DFT results

r2SCAN+rVV10 predicts that In substituting for Bi in tetragonal scheelite BiVO4 (I41/a) (1 in 4) has a substitution energy E$_{sub}$ of -0.5 eV.

DFT (PBEsol) gives a neutral F interstitial in zirconium orthogermanate (P4/nbm) (24 atoms/cell) a calculated widest gap in the density of states around E$_F$ of 3.493 eV and a calculated E$_{gap}$ (HOMO-LUMO) of 0.000 eV.

DFT (PBE) predicts that a (100)-oriented ordered Cd$_{0.2}$Zn$_{0.8}$S$_{0.2}$Se$_{0.8}$ surface (Imm2) (8.2 Å thick) has a valence band maximum below the vacuum level of 5.8 eV.

hybrid DFT (HSE06) gives a (0001)-oriented A-type scandium sesquioxide surface (11.1 Å thick) a calculated smallest valence-to-conduction band gap at the same k-point of 5.686 eV. Measurements on bulk Sc2O3 (Ia-3) find an optical gap of 5.65 eV (polycrystal, Tauc analysis of the UV absorption edge).

DFT (LDA) predicts that chalcopyrite lithium indium ditelluride (I$\bar{4}$2d) (remark: doubtful: it includes the strain energy of another functional's geometry) has a ΔH$_f$ of -0.6 eV atom⁻¹.

DFT (PBEsol) predicts that CaC2 (I4/mmm) has a V/N of 15 Å^3/atom. Measurements on CaC2 (P-1) find a volume of 16.32 Å³/atom (diffraction).

PET-OMat-S (machine-learned potential) gives CuNiIr (P3m1) a V/N of 13 Å^3/atom.

DFT (PBE) gives Y2GaSn2As (Amm2) a density of states within about 0.2 eV of the Fermi energy of 0.419 states/eV per atom.

DFT (r2SCAN) gives ZnMgCdO$_3$ (P1) a calculated band gap of 1.5 eV.

AM05 predicts that a neutral Al vacancy (site 4 of 4) in InAl2N3 (P3m1) (48-atom cell, from the pure elements) (remark: doubtful: it includes the strain energy of another functional's geometry) has a formation enthalpy of 8.1 eV.

SevenNet-0 (machine-learned potential) predicts that HgZn4S5 (R3m) has a V/N of 21 Å^3/atom.

PBEsol+D3 predicts that ordered Al$_{0.25}$Ga$_{0.75}$As (Cm) has a ΔH$_f$ of -0.3 eV atom⁻¹.